Calculated properties

[GGA-PBEsol] B19 VPt [Pmma], +3% uniaxial strain along [001]: average volume per atom = 14 Å3/atom [expt.: unstrained VPt (P4/mmm): volume = 14.08 Å³/atom (diffraction)]
[vdW-DF3-opt1] monoclinic AlInTe2 [Cm]: density of states within about 0.4 eV of the Fermi energy = 0.246 states/eV per atom
[PET-MAD-S 1.6 (machine-learned potential)] hexagonal ZrNbAlC [P-6m2] (remark: without LO-TO splitting): maximum zone-center phonon frequency (no LO-TO splitting) = 614 cm^-1
[LDA] tetragonal Zr2Ti2BiSb [I4mm]: density of states within about 0.2 eV of the Fermi energy = 0.628 states/eV per atom